With TM, we obtain for PbZnSSe (P3m1) a volume of 25 Å³ per atom. Calculations on B1 cesium fluoride (+1.6% uniaxial strain along [001]) with GGA-PBEsol yield a volume of 27 Å³ per atom. Experiment gives unstrained CsF (Fm-3m) a volume of 27.11 Å³/atom (diffraction). With r²SCAN, we obtain for ZrMoIr6 (No. 123) a volume of 15 Å³ per atom. Calculations on Cd2HgZnSe4 (Cm) (+1.6% biaxial strain in the (001) plane) with GGA-PBEsol yield a volume of 27 Å³ per atom. With BLYP, we obtain for BaSrCdF6 (No. 44) a volume of 17 Å³ per atom. Calculations on xenon difluoride (No. 139) with LDA yield a volume of 18 Å³ per atom. With GGA-PBEsol, we obtain for TiTaCo2Si2 (No. 38) (-2.4% biaxial strain in the (010) plane) a volume of 13 Å³ per atom. With SCAN, we obtain for Cs2SN2 (R-3m) a volume of 29 Å³ per atom.